DFT results

PET-MAD-S 1.6 (machine-learned potential) gives Al2 B3 N5 (I4̄m2) (pressurized to 8 GPa) a volume per atom of 7 Å³/atom.
DFT (PBEsol) predicts that γ-TiCu has a volume per atom of 14 Å³/atom. In experiments on it, the volume is 14.22 Å³/atom (diffraction).
LAK gives MgCdO₂ (magnesium cadmium oxide) (I4̄2d) a volume per atom of 14 Å³/atom.
DFT (LDA) predicts that TaO (P4/nmm) (+1.2% uniaxial strain along [001]) has a volume per atom of 11 Å³/atom. In the lab, unstrained TaO (Fm-3m) shows a volume of 10.50 Å³/atom (diffraction).